Calculated properties

Q: What does PET-OMat-S (machine-learned potential) give for Mg4Cd3S4Se3 (R3m, no. 160) ((11-20) plane strained biaxially by +2.4%)?
A: The E_strained − E_unstrained is 7.625 meV/atom and the average in-plane stress (tensile positive) is 1.948 GPa.

Task: estimate the PBE+U result for 2H delafossite AlCuO2.
Answer: calculated band gap 2.1 eV

Q: What does DFT-PBE give for ordered PdGe0.25Si0.75 (Pm, no. 6) ((010) plane strained biaxially by -2%)?
A: The N(E) within ~0.2 eV of EF is 0.242 states/eV per atom, the E_strained − E_unstrained is 5.271 meV/atom and the average in-plane stress (tensile positive) is -2.998 GPa.

Task: estimate the DFT-PBEsol result for tetragonal WSi2 (I4/mmm) (-1% uniaxial strain along [100]).
Answer: atomic volume 13 Å3/atom
Experimentally, unstrained WSi2 (I4/mmm) has a volume of 13.48 Å³/atom (diffraction).

Task: estimate the DFT-PBEsol result for a two-dimensional (2D) nanosheet of GeBi2Se2Te2.
Answer: average nearest-neighbor distance ⟨dNN⟩ 2.894 angstrom, thickness t measured between outermost atomic centres 10.90 angstrom, unit cell dimension a 4.141 angstrom and avg. NN distance at the Bi site (6 neighbors) 3.072 angstrom

Q: What does DFT-PBEsol give for FeNiZnPb (P4mm)?
A: The density is 10.67 g/cc, the average nearest-neighbor distance ⟨dNN⟩ is 2.591 angstrom, the unit cell dimension a is 3.050 angstrom, the c is 6.474 angstrom and the avg. NN distance at the Zn site (8 neighbors) is 2.522 angstrom.

Q: What does DFT-r2SCAN give for PdLi (P-6m2, no. 187)?
A: The N(E) within ~0.2 eV of EF is 0.295 states/eV per atom and the mean Fermi velocity ⟨vF⟩ is 7.958 10⁵ m/s.

Task: estimate the PET-OMat-S+D3(BJ) (machine-learned potential) result for ordered HfS0.5Se1.5 (P-3m1, no. 164) (P-3m1 ordering, 12% unlike pairs).
Answer: formation enthalpy -1.4 eV/atom

Task: estimate the PET-OMat-S (machine-learned potential) result for ZnCdMg4O6 (P-3m1, no. 164).
Answer: atomic volume 10 Å3/atom

Task: estimate the DFT-PBEsol result for a two-dimensional (2D) nanosheet of ordered W0.5Mo0.5Se2 (uniaxial Δa/a0 = +2.4% at fixed transverse dimensions, with a the shortest lattice vector).
Answer: electron affinity (EA) 3.8 eV

Q: What does DFT-PBEsol give for ZnScInO4 (R3m, no. 160) (-3% [1-100] uniaxial strain)?
A: The calculated smallest direct gap is 1.730 eV.

Task: estimate the PET-OMAD-S (machine-learned potential) result for ordered Sc0.5In0.25Al0.25N (P2/m, no. 10).
Answer: formation enthalpy -1.2 eV/atom

Task: estimate the revPBE result for VTiO4 (P2_1/c, no. 14).
Answer: magnetic moment 0.2 μB/atom

Task: estimate the GFN1-xTB (tight binding) result for GeSi5 (P3m1, no. 156) (-2% [0001] uniaxial strain).
Answer: harmonic mean of the directional hole effective masses 0.301 mₑ, E_strained − E_unstrained 3.898 meV/atom and uniaxial stress (tension positive) -2.785 GPa

Task: estimate the DFT (LDA) result for PbSnCs2Cl3Br3 (Pm, no. 6) (pressurized to 3 GPa).
Answer: atomic volume 30 Å3/atom

Q: What does LAK give for orthorhombic NiSi (Pnma, no. 62)?
A: The N(E) within ~0.2 eV of EF is 0.246 states/eV per atom.

Task: estimate the DFT-PBEsol result for ordered AlAs0.5Sb0.5 (P-4m2, no. 115) (uniaxial [100] strain of -3%, laterally clamped).
Answer: harmonic mean of the directional hole effective masses 0.194 mₑ, E_strained − E_unstrained 8.891 meV/atom and uniaxial stress (tension positive) -3.634 GPa

Q: What does DFT (LDA) give for TiNb2O6 (P-3m1, no. 164)?
A: The magnetic moment is 0.2 μB/atom.

Q: What does optB88-vdW give for InHgPt (P3m1, no. 156) (P3m1 ordering, 67% unlike pairs)?
A: The N(E) within ~0.4 eV of EF is 0.415 states/eV per atom.

Q: What does DFT (LDA) give for MoB (I4_1/amd, no. 141) ((110) plane strained biaxially by -1.2%)?
A: The calculated band gap is 0.0 eV.
In the lab, unstrained MoB (α, I41/amd) shows a band gap of 0 eV (metallic, no gap).

Task: estimate the MACE-MPA-0 (machine-learned potential) result for a two-dimensional (2D) nanosheet of SnZnO2.
Answer: mean in-plane stiffness (2D Young's modulus) 38.38 N/m

Task: estimate the PET-OMat-S (machine-learned potential) result for NiCoSi (P6_3/mmc, no. 194).
Answer: atomic volume 11 Å3/atom

Q: What does AM05 give for Al2PSb (R3m) (+1% biaxial strain in the (0001) plane)?
A: The E_strained − E_unstrained is 2.036 meV/atom and the average in-plane stress (tensile positive) is 1.332 GPa.

Task: estimate the DFT-HSE06 result for ZnBe3O4 (Amm2, no. 38) (+3.6% [001]/[010] shear strain).
Answer: calculated smallest direct gap 5.527 eV

Q: What does RPBE give for monoclinic ZrLi2O3?
A: The average electron effective mass is 0.77 mₑ.

Q: What does DFT-PBE give for orthorhombic PtSi (-3.6% biaxial (001) strain at constant perpendicular cell length)?
A: The average nearest-neighbor distance ⟨dNN⟩ is 2.411 angstrom, the minimum first-shell distance around Si is 2.411 angstrom and the longest Si–X distance (X = first-shell neighbor) is 2.752 angstrom.

Task: estimate the PBE+D3(BJ) result for ordered In0.5Ga0.5P0.625As0.375 (Cm, no. 8) (uniaxial [010] strain of +1.6%, laterally clamped).
Answer: average electron effective mass 0.04 mₑ

Task: estimate the MACE-MPA-0+D3(BJ) (machine-learned potential) result for AlScO3 (R3c, no. 161).
Answer: wavenumber of the lowest-lying optical phonon at the Brillouin zone centre (negative if imaginary) 231.9 cm-1

Q: What does DFT-r2SCAN give for ZrSi2O6 (C222, no. 21) (pressurized to 3 GPa)?
A: The calculated smallest direct gap is 5.873 eV.

Q: What does DFT-PBE give for MoSnSe4 (P-3m1, no. 164)?
A: The N(E) within ~0.4 eV of EF is 0.283 states/eV per atom.

Task: estimate the DFT-r2SCAN result for ordered W0.25Mo0.75N (P-3m1, no. 164).
Answer: formation enthalpy -0.5 eV/atom

Q: What does DFT-PBEsol give for Co9LaMg2 (R-3m, no. 166)?
A: The atomic volume is 13 Å3/atom.